Calculated properties

When GaAl2B3N6 (P3m1) (at a pressure of 4 GPa) is calculated with r2SCAN+rVV10, the length of lattice vector a is 2.780 Å, the unit-cell parameter c is 14.36 Å, the D_calc is 4.150 g/cc, the average nearest-neighbor distance is 1.715 Å, the distance from nitrogen to the closest atom in its first coordination shell is 1.564 Å and the longest N–neighbour distance in the first coordination sphere is 1.929 Å.
When MnFeNi6 (P4/mmm) (+2.4% uniaxial strain along [001]) is calculated with MEAM (force field), the strain energy is 2.810 meV atom⁻¹ and the longitudinal stress in uniaxial tension (+) or compression (−) is 3.365 GPa.
We ran r2SCAN+rVV10 on ZrTaCN (P3m1) and found that its N(E) within ~0.2 eV of EF is 0.199 states/eV per atom and its average Fermi velocity is 5.428 10⁵ m/s.
When CoAl3 (P4/mmm) is calculated with RPBE, the mean atomic volume is 14.5 A^3/atom.
When Tl2Ga2SbBi3 (Pm) ((001)-plane biaxial strain: -3.6%) is calculated with DFT (PBEsol), the length of lattice vector a is 4.289 Å, the cell parameter along the b axis is 4.272 Å, the unit-cell parameter c is 12.32 Å, the D_calc is 9.729 g/cc, the average nearest-neighbor distance is 2.963 Å and the distance from gallium to the closest atom in its first coordination shell is 2.773 Å.
We ran Stillinger-Weber (force field) on Hg5SeTe4 (Cm) and found that its mean atomic volume is 32.5 A^3/atom.
When rock-salt ScN (Fm-3m) is calculated with r2SCAN+rVV10, the VRH shear modulus G is 171.6 GPa, the isotropic Young's modulus in the Voigt–Reuss–Hill (VRH) scheme is 407.3 GPa, the elastic stiffness coefficient c11 is 431.4 GPa, the elastic stiffness coefficient c12 is 109.8 GPa and the elastic stiffness coefficient c44 is 179.2 GPa.
When ordered PbZr0.5Ti0.5O3 (P4mm) (uniaxially strained by +1.5% along [100]) is calculated with DFT (PBEsol), the strain energy is 1.444 meV atom⁻¹ and the longitudinal stress in uniaxial tension (+) or compression (−) is 2.409 GPa.
Experimentally, MgTe (P63mc) has a volume of 32.42 Å³/atom (diffraction). We ran PBE+SOC on rock-salt MgTe and found that its mean atomic volume is 26.7 A^3/atom.
We ran WC on ordered Si0.5Ge0.5O2 (Cmmm) (uniaxially strained by +1.5% along [001]) and found that its computed band gap is 2.46 eV.
We ran DFT (PBEsol) on hcp Cu and found that its lowest q = 0 optical phonon frequency ν_opt (minus sign if imaginary) is 112.4 1/cm.
When Sc2AlN3 (P-3m1) is calculated with DFT (LDA) (remark: doubtful: the gap is so narrow that the bands may be inverted), the average electron effective mass is 0.29 m0.